tetragonal Pt$_4$Au$_3$Sn (#139)
functional: SG4
volume: 16 Å³ per atom

monoclinic Hf$_{10}$PdPt (#12)
functional: HSE06
volume: 21 Å³ per atom

tetragonal vanadium disulfide (VS$_2$) (#136)
functional: r²SCAN
volume: 17 Å³ per atom

rocksalt cadmium oxide
functional: r2SCAN+D4
volume: 13 Å³ per atom
measured: volume = 12.94 Å³/atom (diffraction)

rhombohedral Ta$_7$Mo (#166), +1.2% [1$\bar{1}$00] uniaxial strain
functional: EAM (force field)
volume: 18 Å³ per atom

rhombohedral NbAl$_5$ (#155)
functional: HSEsol
volume: 16 Å³ per atom

tetragonal AgCu$_3$Sn$_3$ (#107)
functional: HSE06
volume: 19 Å³ per atom

CuAlSe2 (R3m)
functional: PBEsol
volume: 21 Å³ per atom
measured: CuAlSe2 (I-42d): volume = 21.54 Å³/atom (diffraction)

CaInAsS (R3m)
functional: PBEsol
volume: 30 Å³ per atom

rhombohedral ScIn$_3$S$_6$ (#148), (10$\bar{1}$0) in-plane biaxial strain of +0.5%
functional: r²SCAN
volume: 22 Å³ per atom

trigonal CrMo$_3$C$_2$N$_2$ (#156)
functional: HSE06
volume: 9 Å³ per atom

rhombohedral ordered Cd$_{0.25}$Hg$_{0.75}$Se (#160)
functional: r²SCAN
volume: 29 Å³ per atom

Ni2SiO4 (Fd-3m)
functional: r²SCAN
volume: 9 Å³ per atom
measured: volume = 9.30 Å³/atom (293 K, diffraction)

SO2 (Aea2)
functional: vdW-DF3-opt2
volume: 17 Å³ per atom
measured: volume = 18.45 Å³/atom (143 K, diffraction)

hexagonal HfMoN$_2$ (#187), under 12 GPa
functional: PET-OMat-S (machine-learned potential)
volume: 11 Å³ per atom

tetragonal In$_2$BiP (#115)
functional: SevenNet-0+D3(BJ) (machine-learned potential)
remark: doubtful: it relaxed to a cell whose proportions differ from the given one's by over 8%
volume: 32 Å³ per atom